First-principles data

monoclinic Ga₄P₂AsSb in Cm
functional: r2SCAN meta-GGA
calculated direct band gap: 0.246 eV

SrGe6N8 in Imm2
functional: GLLB-SC
calculated direct band gap: 5.189 eV

tetragonal Ba₃ZrTi₂O₉ in P4/mmm, +3% equibiaxial strain in (100)
functional: HSE03
calculated direct band gap: 3.078 eV

B2 KBr
functional: r2SCAN meta-GGA
calculated direct band gap: 5.054 eV
experiment: KBr (Fm-3m): band gap 7.4 eV

InScN2 in P3m1, on the lattice of InAlN2
functional: DFT-LDA
calculated direct band gap: 1.954 eV

rhombohedral CdSnO₃ in R32
functional: HSE06@PBE
calculated direct band gap: 2.129 eV
experiment: CdSnO3 (Pnma): band gap 3.0 eV (powder)

paraelectric LiNbO3 in R-3c
functional: r2SCAN meta-GGA
calculated direct band gap: 3.090 eV
experiment: LiNbO3 (R3c): smallest direct gap 4.12 eV (optical absorption)

14H-SiC in P3m1, +2% biaxial strain in the (0001) plane
functional: GGA-PBEsol
calculated direct band gap: 2.805 eV
experiment: unstrained SiC (cubic, F-43m): smallest direct gap 6.0 eV (300 K)

orthorhombic MgSnP₂ in Ima2
functional: LAK
calculated direct band gap: 0.548 eV

tetragonal HfGeO₄ in P4̄2₁m, +2.4% equibiaxial strain in (001)
functional: PBE0@PBE
calculated direct band gap: 4.827 eV

vacancy-ordered double perovskite Cs₂SnI₆
functional: HSE06@PBE
calculated direct band gap: 0.962 eV

hexagonal SnSSe in P6₃mc, +0.75% equibiaxial strain in (0001)
functional: PBE0@PBE
calculated direct band gap: 2.293 eV

orthorhombic MgSiN₂ in Pna2₁, -3% equibiaxial strain in (100)
functional: HSE06@PBE
calculated direct band gap: 6.165 eV
experiment: MgSiN2 (Pna21): smallest direct gap 6.35 eV (film, optical transmittance)

SnS₂, 2D sheet
functional: GGA-PBE
calculated direct band gap: 1.808 eV

2H-CuGaO₂ in P6₃/mmc, +1.6% equibiaxial strain in (0001)
functional: GW (G0W0@PBEsol)
calculated direct band gap: 2.559 eV
experiment: unstrained CuGaO2 (Pna21): band gap 1.47 eV (powder, diffuse reflectance absorption edge)

monoclinic W₂Mo₂STe₇ in Pm, ε_[100] = -1%, uniaxial
functional: GGA-PBE
calculated direct band gap: 0.763 eV